Computed values

At the r²SCAN level, a (110)-oriented surface of Ca4MgCu (F-43m) shows a surface energy of 0.6 J/m2.
According to the study of adsorption in HSE06 (starting from r2SCAN's structures), a (010)-oriented surface of Ti2B3 (Cmcm) has an adsorption energy of H by HSE06 of -0.856 eV, an adsorption energy of CO by HSE06 of -3.98 eV and an adsorption energy of H less that of CO by HSE06 of 3.12 eV.
At the r²SCAN level, Nd3TiSb5 (P63/mcm) shows a density of 7.46 g/cm³, an energy above competing phases of 43 meV/atom and a states at Fermi level of 0.35 per eV per atom.
At the r2SCAN+rVV10 level, LiNbO3-type LiReO3 shows a density of 8.08 g/cm³, an energy above competing phases of 51 meV/atom, a cohesive energy of 5.53 eV/atom and a states at Fermi level of 0.41 per eV per atom.
According to r2SCAN+rVV10, a (100)-oriented surface of Bi(TeO3)I (P21/c) has a semilocal electron affinity of 3.65 eV and a semilocal ionisation energy of 6.42 eV.
At the r²SCAN level, Y3Se2 (R-3m) shows a density of 5.31 g/cm³, an energy above competing phases of -9 meV/atom, a cohesive energy of 5.10 eV/atom and a states at Fermi level of 0.54 per eV per atom.
At the r2SCAN+U level, O′3-type Na3Co2SbO6 shows a formation energy of -1.7 eV/atom.
At the r2SCAN+rVV10 level, Cu2MgTe2 (P-3m1) (without spin polarization) shows a calculated least direct gap of 1.29 eV.
At the r²SCAN level, a (411)-oriented surface of TiPt8 (I4/mmm) shows a surface energy of 2.0 J/m2.
At the r²SCAN level, Na2Ta4O11 (R-3c) shows a volume of 12 Å³/atom. In experiments on Na2Ta4O11 (R-3c), the volume is 11.92 Å³/atom (293 K, diffraction).
At the r2SCAN+rVV10 level, BaInPb (P63/mmc) shows a shear modulus of 22 GPa and a Young's modulus of 54 GPa.
At the r²SCAN level, AgCd2InS4 (Pmn21) shows an electronic permittivity by r2SCAN of 5.84.